Computed values

When the tetragonal diiron arsenide(100) surface (9.2-Å-thick slab) is calculated with PBE, the work function is 4.57 eV.

When Y₄S₅O (P2₁2₁2, no. 18) is calculated with MACE-MPA-0 (machine-learned potential), the volume is 22.6 Å³/atom.

We ran r2SCAN on an arsenic atom occupying a selenium lattice site (AsSe) (site 3 of 6) in ordered PtS₀.₂₅Se₁.₅Te₀.₂₅ (P3m1, no. 156) (substituted fraction x = 1/24) and found that its density of states within about 0.4 eV of the Fermi level is 0.232 states/eV per atom.

When As substituting for S (7-fold site) in Cs2S3 (Cmc21) (8.33% As) is calculated with PBEsol, the calculated widest gap near the Fermi level is 0.542 eV and the calculated gap between filled and empty levels is 0.471 eV.

When a neutral Sc-on-Y antisite in YSc2InN4 (R3m) (32-atom cell) is calculated with PBE, the mean outward shift of the defect site's first shell of neighbours is -0.068 Å and the largest shift of a host atom is 0.068 Å.

We ran LDA on a free-standing 2D crystal of Ge₂CO₂ (I4̄m2, no. 119) (2 layers thick) and found that its electron affinity is 6.45 eV.

When the ordered Sc₀.₂₅Ga₀.₂₅Al₀.₅N(110) surface (P4mm, no. 99) (4.3-Å-thick slab) is calculated with PBE, the calculated smallest direct gap is 1.046 eV.

When monoclinic strontium zinc tungstate is calculated with PBE0@PBE, the calculated band gap is 5.70 eV.

We ran PBEsol on the B2 NiMn(110) surface (4.1-Å-thick slab) and found that its work function is 4.58 eV.

We ran PET-MAD-S 1.6 (machine-learned potential) on PbSn₄ (I4̄m2, no. 119) and found that its bulk modulus is 37 GPa.

We ran r2SCAN on MgGeCSe (Pmm2, no. 25) and found that its lattice constant a is 3.397 Å, its lattice constant b is 3.740 Å, its lattice constant c is 5.687 Å, its density is 4.319 g/cm³, its mean distance to the nearest neighbour is 2.146 Å and its mean distance from Se to its 4 nearest neighbours is 2.541 Å.

We ran PBEsol on Ge substituting for Ga in CuAu-ordered GaAlN2 (P-4m2) (25% Ge) and found that its lattice constant a is 3.154 Å, its lattice constant c is 4.434 Å, its mean distance from the doped site to its 4 nearest neighbours is 1.929 Å and its change in volume per atom is 1.005 %.

We ran PBEsol on vanadium nitride (VN) (F4̄3m, no. 216) and found that its density of states within about 0.2 eV of the Fermi level is 0.932 states/eV per atom and its mean Fermi velocity is 2.496 10⁵ m/s.

We ran PBEsol on fluorite-type titanium hydride and found that its volume is 7.0 Å³/atom. As measured, it has a volume of 7.25 Å³/atom (diffraction).

We ran LAK on the ordered Hf₀.₅Zr₀.₅O₂(100) surface (Pmmn, no. 59) (7.1-Å-thick slab) (remark: doubtful: it includes the strain energy of another functional's geometry) and found that its surface energy is 1.26 J/m2.

When the ScZn₂Te₃H(112̄0) surface (P6̄m2, no. 187) (7.8-Å-thick slab) is calculated with AM05, the calculated smallest direct gap is 0.783 eV.

When a free-standing 2D crystal of InTaS₂Se₂ (Pm, no. 6) (2 layers thick) is calculated with PBE+D3(BJ), the cleavage energy is 0.40 J/m2.

We ran PBEsol on LaYSc₂O₆ (Pmn2₁, no. 31) and found that its density is 5.444 g/cm³, its mean distance to the nearest neighbour is 2.128 Å, its lattice constant a is 7.956 Å, its lattice constant b is 5.742 Å, its lattice constant c is 5.525 Å and its mean distance from La to its 8 nearest neighbours is 2.583 Å.

When InGa2AlP4 (C2) is calculated with HSE06@PBE, the calculated band gap is 2.30 eV.

When the CrSnO₄(100) surface (Cmmm, no. 65) (13.0-Å-thick slab) is calculated with PBEsol, the net moment is 0.33 μB/atom.

When ordered CdSe₀.₂₅Te₀.₇₅ (R3m, no. 160) is calculated with bond-order (force field), the volume is 32.3 Å³/atom.

When the neutral zirconium vacancy (VZr) in ordered Zr₀.₄Ti₀.₆N (R3̄m, no. 166) (cell size N_atoms = 40) is calculated with r2SCAN, the density of states within about 0.4 eV of the Fermi level is 0.341 states/eV per atom.

We ran PBE on the orthorhombic silver sulfate(001) surface (9.2-Å-thick slab) and found that its mean distance to the nearest neighbour is 1.726 Å, its distance between the film's outermost nuclei is 8.202 Å and its shortest distance between two atoms is 1.488 Å.

We ran PBEsol on the neutral platinum vacancy (VPt) (12-fold site) in Pt₅InP (P4/mmm, no. 123) (cell size N_atoms = 28) and found that its mean outward shift of the defect site's first shell of neighbours is -0.037 Å and its largest shift of a host atom is 0.118 Å.

We ran LDA on an indium atom occupying a boron lattice site (InB) (site 1 of 3) in B₃Al₄NAs₆ (Cm, no. 8) (substituted fraction x = 1/9) (remark: doubtful: it includes the strain energy of another functional's geometry) and found that its substitution energy is -0.75 eV.

We ran PBEsol on the neutral zinc vacancy (VZn) (site 1 of 3) in MgZn₅O₆ (R3, no. 146) (cell size N_atoms = 24) (remark: doubtful: the moment doesn't fit the electron count, so bands are partly filled on this k-mesh) and found that its net spin moment of the cell is 1.722 μB and its largest spin moment on one atom is 0.287 μB.

When the fcc copper(110) surface (6.3-Å-thick slab) is calculated with PBEsol+D3(BJ) (remark: doubtful: it includes the strain energy of another functional's geometry), the surface energy is 2.83 J/m2. In the lab, Cu (Fm-3m) shows a mean surface energy of 1.65 J/m².

We ran PBEsol on Fe₂Ni (P3̄m1, no. 164) and found that its net moment is 1.93 μB/atom.

When TiNb5C3N3 (Cm) is calculated with PBE, the density of states within about 0.4 eV of the Fermi level is 0.395 states/eV per atom, the shear modulus (Hill average) is 171.5 GPa, the Young's modulus (Hill average) is 428.5 GPa and the Poisson's ratio (Hill average) is 0.249.

When a free-standing 2D crystal of SiH (P3̄m1, no. 164) (layer count 1) is calculated with PBE0@PBE, the ionization energy is 5.86 eV.

We ran PBE+D3(BJ) on a free-standing 2D crystal of BiSbSeTe₂ (R3m, no. 160) (3 layers thick) and found that its calculated band gap is 0.29 eV.

We ran PBEsol on the neutral zinc vacancy (VZn) (site 3 of 4) in MgCdZn₄O₆ (P3m1, no. 156) (cell size N_atoms = 36) (remark: doubtful: the moment doesn't fit the electron count, so bands are partly filled on this k-mesh) and found that its calculated widest gap near the Fermi level is 0.330 eV and its calculated gap between filled and empty levels is 0.000 eV.